We ran HSE06+D3(BJ) on CdI2 (space group R3m) and found that its calculated smallest direct gap is 3.384 eV. Measurements on CdI2 (P63mc) find a smallest direct gap of 3.8 eV (at an unstated temperature, by optical reflectivity, on a single crystal).

We ran r2SCAN on the (1 0 0) face of orthorhombic ZrGe2SiO8 (space group Cmmm, No. 65) (9.3 Å thin film) and found that its mean distance to the nearest neighbour is 1.830 Å, its distance between the film's outermost nuclei is 8.600 Å and its shortest distance between two atoms is 1.688 Å.

When a sheet of BN (space group P-6m2) (2 layers) is calculated with HSE06@PBE (remark: doubtful), the ionization potential is 6.7 eV.

When a nanosheet of ZrHfSe2Te2 is calculated with PBEsol (remark: doubtful: it includes the strain energy of another functional's geometry), the energy of mixing from HfSeTe and ZrSeTe as such sheets is -0.379 meV/atom.

We ran WC on the (1 1 1) face of cubic strontium fluoride (10.0 Å thin film) and found that its surface energy is 0.4 J/m2. In experiments on the (111) surface of SrF2 (Fm-3m), the surface energy is 0.356 J/m² (single crystal, (111) face, cleavage).

When the (100) surface of theta-Al2O3 (space group C2/m) (17.4 Å film) is calculated with LDA, the electron affinity is 3.1 eV. In experiments on Al2O3 (phase not stated), the electron affinity is 1.35 eV.

When bismuth at the titanium position in trigonal Ti2HfSr3O9 (space group P-3m1, No. 164) (1/4 substitution) is calculated with LDA (remark: doubtful), the net spin moment of the cell is 0.441 μB and the largest spin moment on one atom is 0.090 μB.

We ran PBEsol on a neutral B vacancy in zinc-blende BP (space group F-43m) (54-atom cell) (remark: doubtful) and found that its net spin moment of the cell is 0.000 μB and its largest spin moment on one atom is 0.000 μB.

We ran LDA on the (100) surface of ZrO2 (space group Pca21) (10.5 Å film) and found that its calculated band gap is 3.4 eV. Measurements on bulk ZrO2 (P21/c) find a band gap of 5.5 eV.

We ran MACE-MPA-0 (machine-learned potential) on the (1 0 0) face of orthorhombic Ni2PI (space group Pmn21, No. 31) (3.5 Å thin film) and found that its surface energy is 0.2 J/m2.

When the (11-20) surface of Mg3ZnS4 (space group P-6m2) (6.3 Å film) is calculated with PBEsol, the ionization potential is 5.7 eV.

We ran PET-OMAD-S (machine-learned potential) on orthorhombic Pt5PdGe3 (space group Amm2, No. 38) and found that its volume is 15 Å³/atom.

We ran revPBE+D3(BJ) on the (110) surface of Mg4ZnO5 (space group I4/mmm) (6.3 Å film) and found that its ionization potential is 4.6 eV.

We ran PET-OMat-S (machine-learned potential) on monoclinic ordered Ti1.5Zr1.5N2 (space group Cm, No. 8) and found that its highest zone-centre vibration of the computed cell is 567.1 cm⁻¹.

We ran PBE on the (1 0 0) face of orthorhombic WTiO5 (space group Pmn21, No. 31) (7.6 Å thin film) and found that its mean distance to the nearest neighbour is 1.779 Å, its distance between the film's outermost nuclei is 6.503 Å and its shortest distance between two atoms is 1.699 Å.

We ran r2SCAN on the (0 1 0) face of orthorhombic calcium chloride (space group Pnnm, No. 58) (6.5 Å thin film) and found that its calculated smallest direct gap is 6.117 eV. Measurements on bulk CaCl2 (Pnnm) find a band gap of 10.5 eV (single crystal, XPS and quantum yield).

We ran LDA on the (001) surface of RuCoSi2 (space group P21) (4.6 Å film) (remark: doubtful: it includes the strain energy of another functional's geometry) and found that its surface energy is 2.5 J/m2.

When monoclinic ordered PbS0.5Se0.5 (space group C2/m, No. 12) is calculated with LDA, the lowest optical phonon at the zone centre (negative if imaginary) is 40.84 cm⁻¹.

We ran vdW-DF-cx on tetragonal RuTiGe (space group P4/nmm, No. 129) and found that its density of states within about 0.4 eV of the Fermi level is 0.548 states/eV per atom.

We ran LDA on the (11-20) face of trigonal ordered ZnS0.5Se0.5 (space group P3m1, No. 156) (7.8 Å thin film) (remark: doubtful: it includes the strain energy of another functional's geometry) and found that its surface energy is 0.5 J/m2.

We ran SevenNet-0+D3(BJ) (machine-learned potential) on In2SeS (space group R3m) (remark: without LO-TO splitting) and found that its highest zone-center phonon is 270 cm-1.

When ferroelectric LiNbO3 (space group R3c) is calculated with PBE+D3(BJ), the mean electronic relative permittivity is 5.401, the long-wavelength refractive index (mean over directions) is 2.324 and the birefringence (extraordinary less ordinary index) is -0.036. Measurements on LiNbO3 (R3c) find an electronic permittivity of 4.5 (single crystal, at 1060 nm, square of refractive index at 1.06 um), a refractive index of 2.29 (at 633 nm, zero field) and a size of the birefringence of 0.09 (single crystal, at 589 nm).

We ran HSE06@PBE on the (11-20) face of wurtzite cadmium telluride (13.8 Å thin film) and found that its ionization potential is 5.7 eV. In the lab, CdTe (F-43m) shows an ionisation energy of 5.7 eV.

When the (1 0 0) face of orthorhombic NbTiP2 (space group Imm2, No. 44) (6.6 Å thin film) is calculated with MACE-MPA-0 (machine-learned potential), the surface energy is 2.3 J/m2.